Simulation summary

| Compound | Space group | Case | Functional | Remark | Result | observed |
|---|---|---|---|---|---|---|
| Br6Fr2W | - | thin film exposing the (111) face, about 12 Å thick (on the ordered crystal's own axes) | optB86b-vdW | - | work function 4.13 eV | - |
| hexagonal Ni$_{6}$CuIn$_{5}$ | P$\bar{6}$m2 | Ga substitutional on In (site 2 of 4), 1 out of 15 | HSE06 | - | substitution energy -0.41 eV | - |
| orthorhombic CsRb$_{3}$C$_{4}$O$_{4}$ | Amm2 | - | revTPSS | doubtful: it includes the strain energy of another functional's geometry | energy of mixing from CsCO and RbCO in the I4/mmm structure 6.037 meV/atom | - |
| tetragonal TiPd (110) surface | P4/mmm | 9.9 Å thick film | HISS | - | work function 3.96 eV | - |
| tetragonal HfNbO6Pb2 | #107 | neutral O-site vacancy (site 3 of 3), 30-atom cell, from the pure elements | r²SCAN | - | defect formation energy 5.02 eV | - |
| orthorhombic In$_{2}$Ga$_{3}$As$_{3}$Sb$_{2}$ (100) surface | Imm2 | 8.5 Å thick film | PBEsol | - | surface energy 0.50 J/m² | - |
| tetragonal WRh$_{6}$Sn | P4/mmm | - | HSE06 | - | density of states within about 0.4 eV of the Fermi level 0.408 states/eV per atom | - |
| orthorhombic BaLa$_{2}$S$_{4}$ | Cmcm | neutral interstitial F, 28-atom supercell, elemental reference states | HSE06 | doubtful: it includes the strain energy of another functional's geometry | defect formation energy -1.62 eV | - |
| monoclinic ZnCd$_{3}$Si$_{4}$As$_{8}$ | C2 | - | HSE06 | - | mean distance from Zn to its 4 nearest neighbours 2.522 Å; mean distance from Cd to its 4 nearest neighbours 2.632 Å | - |
| tetragonal Ti$_{2}$VSi$_{2}$ (100) surface | P4/mbm | 6.4 Å thick film | r²SCAN | doubtful | work function 4.06 eV | - |
| cubic MgTl$_{2}$MnF$_{6}$ | Fm$\bar{3}$m | O substitutional on F, 1 out of 18 | r2SCAN+rVV10 | - | net spin moment of the cell 14 μB; largest spin moment on one atom 4.428 μB | - |
| alpha-BiFeO$_{3}$ | - | - | r2SCAN+rVV10 | - | largest spin moment on one atom 3.874 μB | ordered moment = 4.11 μB (rhombohedrally distorted perovskite, single crystal, for Fe) |
| monoclinic HfNb$_{2}$TiO$_{8}$ | Pm | Se substitutional on O (site 4 of 8), 1 out of 16 | PBEsol | - | lattice constant a 6.676 Å; lattice constant b 4.117 Å; lattice constant c 7.898 Å; mean distance from the doped site to its 3 nearest neighbours 2.442 Å; change in volume per atom -0.423 % | - |
| orthorhombic Sc$_{4}$CP$_{2}$ (010) surface | Pbam | 10.3 Å thick film | vdW-DF3-opt2 | doubtful: it includes the strain energy of another functional's geometry | surface energy 1.82 J/m² | - |
| trigonal Ba$_{3}$ZrFe$_{2}$O$_{9}$ | P$\bar{3}$m1 | - | HISS | - | theoretical widest gap near the Fermi level 0.639 eV; theoretical gap between filled and empty levels 0.000 eV; largest spin moment on one atom 3.844 μB | - |
| Sc3Au2Al3Zn | Cm | - | r²SCAN | - | density of states within about 0.4 eV of the Fermi level 0.524 states/eV per atom | - |
| rhombohedral MgCu$_{2}$Zn$_{4}$ (0001) surface | R$\bar{3}$m | 18.5 Å thick film | LDA | doubtful: it includes the strain energy of another functional's geometry | surface energy 1.35 J/m² | - |
| IrPt | - | (001) surface slab, thickness ~8 Å, Co replacing the outermost Ir atoms | LDA | - | density of states within about 0.2 eV of the Fermi level 1.822 states/eV per atom; spin polarisation near the Fermi level -29.93 %; largest spin moment on one atom 1.743 μB | - |
| tetragonal Mn$_{3}$N$_{2}$ | P4/mmm | C substitutional on N, 1 out of 16 | r²SCAN | - | substitution energy 1.55 eV | - |
| GaAl2N2As | P1 | neutral N vacancy (next to 3 Al and 1 Ga), 24-atom cell, from the pure elements | optB88-vdW | doubtful: it includes the strain energy of another functional's geometry | defect formation energy 4.42 eV | - |
| trigonal Ta$_{2}$Mo$_{2}$Se$_{5}$Te$_{3}$ | P3m1 | neutral Ta on the Mo site (next to 6 Se), 36-atom supercell, elemental reference states | mBEEF | doubtful: it includes the strain energy of another functional's geometry | defect formation energy -0.68 eV | - |
| rhombohedral Ta$_{3}$W$_{3}$Mo | R3m | neutral Ta vacancy (next to 2 Ta and 6 W), 28-atom supercell, elemental reference states | PET-OMAD-S (machine-learned potential) | - | defect formation energy 3.56 eV | - |
| CuBS2 | I-42d | Rh substituting for Cu, 1 in 8 | HSE06 | doubtful: it includes the strain energy of another functional's geometry | substitution energy 1.10 eV | - |
| monoclinic ordered SnS$_{1.25}$Te$_{0.75}$ | Pm | neutral S on the Te site (site 2 of 3), 24-atom supercell, elemental reference states | rVV10 | - | defect formation energy -0.71 eV | - |
| TaMo4Se10 | P1 | V substituting for Mo (site 3 of 4), 1 in 8 | BEEF-vdW | doubtful: it includes the strain energy of another functional's geometry | substitution energy -0.04 eV | - |
| Hf4GeSi | P4/mcc | - | r²SCAN | - | volume 18.9 Å³ per atom | - |
| trigonal TiTaW | P3m1 | Hf substitutional on Ta, 1 out of 9 | r²SCAN | - | density of states within about 0.4 eV of the Fermi level 1.069 states/eV per atom | - |
| monoclinic In$_{3}$GaAl$_{2}$P$_{6}$ | Pm | - | DD-r2SCANH | - | theoretical widest gap near the Fermi level 2.290 eV; theoretical gap between filled and empty levels 2.290 eV | - |
| WMo3Cu2Al10 | Cmmm | neutral Al-on-Mo antisite (next to 12 Al), 32-atom cell | rev-vdW-DF2 | - | density of states within about 0.4 eV of the Fermi level 0.285 states/eV per atom | - |
| hexagonal Mn$_{3}$Cu$_{4}$Ge$_{2}$ (10$\bar{1}$0) surface | P$\bar{6}$2m | 17.9 Å thick film | r2SCAN+rVV10 | - | density of states within about 0.2 eV of the Fermi level 0.354 states/eV per atom; spin polarisation near the Fermi level -7.47 %; largest spin moment on one atom 4.053 μB | - |
| hexagonal CaNb$_{6}$Sn$_{6}$ | P6/mmm | In substitutional on Sn (site 1 of 3), 1 out of 12 | r²SCAN | - | substitution energy 0.58 eV | - |
| hexagonal Hf$_{5}$Ge$_{4}$ | P6$_{3}$/mcm | neutral Hf vacancy (8-fold site), supercell of 36 atoms | PBEsol | - | density of states within about 0.4 eV of the Fermi level 0.450 states/eV per atom | - |